{"compound": "C6H3I3", "space_group": "#19", "system": "external pressure of 3 GPa", "method": "r²SCAN+D3(BJ)", "average volume per atom [Å³/atom]": 15.7, "observed": "C6H3I3 (P212121) at ambient pressure: volume = 18.62 Å³/atom (161 K, diffraction)"}
{"compound": "Cs3Cl2Br", "space_group": "#187", "system": "[0001] axis strained uniaxially by +0.8%", "method": "PBEsol", "lowest optical phonon frequency at Γ (imaginary shown as negative) [cm-1]": 34.48, "average ε∞": 2.581, "static refractive index n(0) averaged over directions": 1.607, "ne − no": 0.038}
{"compound": "Ti2Cu2Co2ZnAl", "space_group": "#115", "method": "r²SCAN+rVV10", "average volume per atom [Å³/atom]": 12.5}
{"compound": "Ge4SiC5", "space_group": "#160", "method": "rev-vdW-DF2", "average volume per atom [Å³/atom]": 12.7}